DFT results

Task: estimate the Boltzmann equation in r2SCAN+U result for triclinic Cu₁₁Ta₆O₂₆ [P1̄] (remark: without scattering by spins).
Answer: ratio of κ_ph along the most conductive direction to that along the least conductive (300 K, Boltzmann equation, r²SCAN+U) 1.43, r2SCAN+U BTE phonon thermal conductivity κ_ph in the direction of poorest heat conduction at 300 K 2.09 W m-1 K-1 and mean phonon thermal conductivity κ_ph at 300 K calculated using r2SCAN with a Hubbard U correction 2.61 W m-1 K-1

Task: estimate the r2SCAN+U result for monoclinic Al₂VO₅ [C2/c] (temperature: 300).
Answer: r2SCAN+U BTE 4ph share of heat-carrying phonon scattering at T = 300 K 4.1 % and thermal-conductivity-weighted median phonon mean free path Λ_50 at 300 K (Boltzmann transport, r2SCAN with Hubbard U) 44.1 nm

Task: estimate the DFT-r2SCAN result for orthorhombic Al₈GeO₁₄ [Pmc2₁].
Answer: volumetric mass density 3.21 g/cc, energy above the convex hull of competing phases 96 meV per atom and cohesive energy per atom 6.17 eV atom⁻¹

Task: estimate the AMSET without the carriers' screening of phonons (r2SCAN's bands fitted to HSE06's, with spin-orbit coupling) result for ScGe3Te6 [P-1] (temperature: 600, bands: hse06, carriers: holes, doping: 19).
Answer: Fröhlich scattering fraction for holes in the impurity-free crystal at 600 K 62 %, hole POP scattering rate at 600 K (undoped crystal) 99.6 per ps and p-type Seebeck coefficient S (10¹⁹ cm⁻³, 600 K, AMSET) 439 uV/K

Task: estimate the DFT-r2SCAN result for orthorhombic Sr₃Pt₂Sn₂ [Pbcm].
Answer: computed band gap 0.0 eV

Q: What does DFT-r2SCAN give for monoclinic PtTe₅ [P2/m]?
A: The bulk elastic modulus is 35 GPa.

Task: estimate the r2SCAN+rVV10 result for monoclinic Ba₈Bi₄O₃(101̄) surface [C2].
Answer: surface formation energy 0.5 J/m^2

Task: estimate the r2SCAN+rVV10 result for monoclinic NdBr₂Cl [Pm] (remark: 4f moments left out).
Answer: net magnetization 0.0 μ_B/atom

Task: estimate the DFT-r2SCAN result for orthorhombic BaSm₂O₄ [Pnma].
Answer: bulk elastic modulus 113 GPa

Q: What does DFT-PBEsol give for D019 YAl3 [P63/mmc]?
A: The resistivity of a square wire of width 8 nm at 300 K is 19.2 uOhm cm.

Q: What does r2SCANh, of the electrons alone, at long wavelengths give for rhombohedral HgP [R3̄m]?
A: The optical anisotropy Δn is 1.036 and the refractive index n is 4.332.

Q: What does HSE06+D3 give for orthorhombic ZrGeTe₄ [Cmc2₁]?
A: The average volume per atom is 27 Å³/atom.
In experiments on it, the volume is 29.04 Å³/atom (150 K, diffraction).

Task: estimate the TASK result for triclinic KCdGeAs₂ [P1̄].
Answer: computed difference between the minimum direct gap and the fundamental gap with the TASK functional 0.13 eV

Task: estimate the Boltzmann equation in PET-MAD, on a structure that the potential relaxed and DFT didn't result for monoclinic Ga₂O₃ [C2/m] (temperature: 300).
Answer: off-diagonal share of the lattice thermal conductivity at 300 K in an MLIP-based BTE calculation 1.86 %, 4ph share of the total scattering rate of heat-carrying phonons at 300 K (phonon BTE with an ML potential) 5.0 %, mean free path above which phonons carry half of the heat at 300 K (Boltzmann transport, machine-learned potential) 61.5 nm, a-axis lattice thermal conductivity at 300 K (BTE, machine-learned potential) 12.38 W m-1 K-1, bb component of the lattice thermal conductivity tensor at 300 K (BTE with MLIP force constants) 21.13 W m-1 K-1 and κ_L along c at 300 K (MLIP-BTE) 16.51 W m-1 K-1
In the lab, Ga2O3 (β, C2/m) shows a thermal conductivity of 21 W/(m K) and a thermal conductivity of 0.2 W/(cm K), or 20 W/(m K).

Task: estimate the DFT-r2SCAN result for orthorhombic GaNb₃O₉ [Pmc2₁] (element: Nb).
Answer: average screening-induced shift of the niobium 3d5/2 level 1.79 eV

Task: estimate the rev-vdW-DF2 result for SbTeS4 [P2/m].
Answer: average volume per atom 24 Å³/atom

Task: estimate the Meep, on r2SCAN with the gap of HSE06 result for triclinic Ta₂As₄O₁₁ [P1̄].
Answer: metalens zone efficiency at 532 nm 31.5 %

Task: estimate the DFT-PBEsol result for rhombohedral HoTaC₂ [R3̄m] (wavelength: 633, thickness: 10).
Answer: lowest principal plasma energy 3.22 eV, intermediate principal plasma energy normalized to the largest 0.93, optical reflectance for 633 nm light 51 %, plasmonic figure of merit −ε′/ε″ at 633 nm 0.00, CIELAB lightness 76 and CIELAB a* 0.00

Q: What does r2SCAN+U give for triclinic Li₅Cu₆(P₂O₇)₄ [P1̄]?
A: The average volume per atom is 11 Å³/atom.

Q: What does DFT-r2SCAN give for cubic Al₈BiAs₇ [F4̄3m]?
A: The r2SCAN-BTE phonon thermal conductivity at 300 K, maximised over all directions is 37.71 W m-1 K-1.

Q: What does r2SCAN's bands fitted to HSE06's (with spin-orbit coupling) give for orthorhombic GaAlN₂ [Pna2₁] (temperature: 600, bands: hse06, carriers: holes, doping: 19)?
A: The band-gap energy of the bands employed, from HSE06 with spin-orbit coupling (SOC) is 4.40 eV.

Task: estimate the HSE06+D3 result for trigonal Nd₂GeBr₂ [P3̄m1] (remark: 4f levels left out).
Answer: computed band gap 0.3 eV

Task: estimate the r2SCAN+rVV10 result for tetragonal Zn₂SiSe₄ [I4̄2m] (temperature: 300, grain: 20).
Answer: κ_L,c(300 K) from DFT (r2SCAN) + phonon BTE 10.01 W m-1 K-1

Task: estimate the r2SCAN, from the optical spectrum result for tetragonal Ti₄NbIn₃ [I4/mmm].
Answer: intraband plasma frequency 1.98 eV